With r2SCAN meta-GGA, we obtain for ordered Mg₀.₂Zn₀.₈O (I4̄m2, no. 119) (-1.5% uniaxial strain along [001]) a calculated band gap Eg of 1.57 eV. As measured, Mg0.2Zn0.8O (alloy, wurtzite, P63mc) has an optical gap of 3.75 eV (film, 300 K, nominal composition, Mg fraction 0.1725 by EDX, Tauc plot of absorption).
With r2SCAN meta-GGA, we obtain for Sr2MnFeO6 (Fm-3m) a calculated band gap Eg of 0.00 eV.
Calculations on Nb1 Si4 Ti1 (Amm2, no. 38) (+3% uniaxial strain along [001], other dimensions held) with DFT (PBEsol) yield a calculated band gap Eg of 0.00 eV.
With r2SCAN meta-GGA, we obtain for orthorhombic CaCl2 (Pnnm) a calculated band gap Eg of 6.02 eV. Experiment gives it a band gap of 10.5 eV (single crystal, XPS and quantum yield).
Calculations on Au3 K3 Sb2 (R3̄m, no. 166) (-0.75% uniaxial strain along [0001]) with HSE06@PBE yield a calculated band gap Eg of 1.53 eV.
Calculations on B1 LiCl (at 4.5 GPa) with PBE0 yield a calculated band gap Eg of 9.24 eV. Experimentally, LiCl (Fm-3m) at ambient pressure has a band gap of 9.4 eV.
Calculations on Br1 Cl1 Li1 Na1 (R3m, no. 160) (-2.25% uniaxial strain along [0001]) with GW (G0W0 from PBE) yield a calculated band gap Eg of 7.13 eV.
Calculations on ordered Si₁.₅Ge₀.₅C (I4̄m2, no. 119) (-1.5% biaxial strain in the (001) plane) with DFT (PBEsol) yield a calculated band gap Eg of 0.00 eV.